DFT results

1. MgZnW2O8 (P2), +1% biaxial strain in the (001) plane: DFT-PBE calculated bandgap energy 3.05 eV
2. potassium silver bismuth antimonide (K₂AgBiSb₂) (P4̄m2): DFT-PBEsol calculated bandgap energy 0.00 eV
3. MgSc₂S₄ thiospinel, initial space group I41/amd: DFT-PBEsol calculated bandgap energy 1.46 eV; vs experiment: band gap 3.0 eV (powder, 300 K, optical)
4. titanium aluminum carbide (Ti₅Al₂C₃) (R3̄m), -0.5% uniaxial strain parallel to [0001]: DFT-PBE DOS near EF (about ±0.2 eV) 0.316 states/eV per atom, E_strain 0.263 meV per atom, σ_uniaxial (tensile > 0) -1.333 GPa
5. platinum indium arsenide (Pt₈In₂As) (P4/mmm): DFT-PBE formation enthalpy -0.34 eV per atom
6. orthorhombic tridymite (SiO₂) (C222₁), +3% axial strain along [010] at fixed cross-section: DFT-PBEsol E_strain 2.740 meV per atom, σ_uniaxial (tensile > 0) 2.190 GPa
7. magnesium zinc telluride (MgZn₂Te₃) (P6₃mc), with the lattice vectors of CdZn₂Te₃: DFT-r2SCAN hole effective mass mh* harmonically averaged over directions 0.314 m_0
8. lead zinc sulfide (PbZn₆S₇) (R3m): DFT-PBE theoretical density 4.464 g/cm³, average nearest-neighbor distance 2.391 Å, cell parameter a 3.888 Å, c lattice constant 70.23 Å, average of the 4 shortest interatomic distances from the Zn site 2.370 Å
9. zinc tin nitride (ZnSnN₂) (Pmn2₁): DFT-r2SCAN theoretical density 6.453 g/cm³, average nearest-neighbor distance 2.035 Å
10. h-BN (P6₃/mmc), +3.6% uniaxial strain parallel to [11̄00]: rev-vdW-DF2 cell parameter a 2.574 Å, c lattice constant 6.559 Å, theoretical density 2.239 g/cm³, average nearest-neighbor distance 1.460 Å, minimum first-shell coordination distance d_min of B 1.460 Å, first-shell B bond distance (max.) 1.491 Å; vs experiment: unstrained BN (hexagonal (h-BN), P63/mmc): a = 2.504, c = 6.666 Å; unstrained BN (hexagonal, P63/mmc): density 2.29 g/cm³
11. Al3 B5 N8 (Pmm2): rev-vdW-DF2 CBM effective mass 0.68 m_0
12. lead zirconium hafnium oxide (Pb₂ZrHfO₆) (Amm2): DFT-PBEsol theoretical density 9.115 g/cm³, average nearest-neighbor distance 2.128 Å, cell parameter a 4.107 Å, b 8.217 Å, c lattice constant 8.423 Å, average of the 5 shortest interatomic distances from the Hf site 2.050 Å
13. hafnium titanium nitride (Hf₄Ti₃N₇) (C2/m), -1% uniaxial strain parallel to [010]: DFT-r2SCAN cell parameter a 13.68 Å, b 3.086 Å, c lattice constant 7.678 Å, theoretical density 10.57 g/cm³, average nearest-neighbor distance 2.166 Å, minimum first-shell coordination distance d_min of Ti 2.157 Å
14. LuGa2AlO6 (R3): SevenNet-l3i5 (machine-learned potential) G_VRH 74.66 GPa, Hill Young's modulus EH 196.3 GPa, C11 315.6 GPa, C12 154.7 GPa, C13 102.1 GPa, C33 261.6 GPa
15. Tl3BrI2 (P4/mmm): DFT-PBEsol CBM effective mass 0.28 m_0
16. cobalt nickel silicide (Co₂NiSi₆) (Cmcm): PET-OMAD-S (machine-learned potential) energy relative to the ordered I4/mmm structure -3.752 meV per atom
17. bcc Zr: DFT-PBEsol DOS near EF (about ±0.2 eV) 1.641 states/eV per atom
18. platinum cadmium antimonide (PtCdSb₃) (I4mm): DFT-r2SCAN DOS near EF (about ±0.2 eV) 0.465 states/eV per atom
19. Mo2S3Se (P3m1), +2.4% shear strain between [11-20] and [0001]: PBE+D3(BJ) average nearest-neighbor distance 2.420 Å, minimum first-shell coordination distance d_min of Mo 2.395 Å, first-shell Mo bond distance (max.) 2.518 Å
20. barium zirconium titanium oxide (Ba₂ZrTiO₆) (P4/mmm): DFT-PBE cell parameter a 4.147 Å, c lattice constant 8.223 Å, theoretical density 5.984 g/cm³, average nearest-neighbor distance 2.196 Å
21. indium gallium oxide (InGaO₃) (C2/m), with the lattice vectors of InAlO₃: DFT-PBEsol average nearest-neighbor distance 1.945 Å, average of the 6 shortest interatomic distances from the Ga site 2.001 Å
22. Ti3MoSi4 (Pm), +3% uniaxial strain along [010]: PET-MAD-S 1.6 (machine-learned potential) E_strain 6.377 meV per atom, σ_uniaxial (tensile > 0) 4.695 GPa
23. B2 TiRu: vdW-DF-cx DOS near EF (about ±0.2 eV) 0.272 states/eV per atom
24. zinc indium gallium telluride (ZnInGaTe₄) (C2), +3% equibiaxial strain in (001), other strain components zero: DFT-r2SCAN average nearest-neighbor distance 2.698 Å, minimum first-shell coordination distance d_min of In 2.839 Å, first-shell In bond distance (max.) 2.847 Å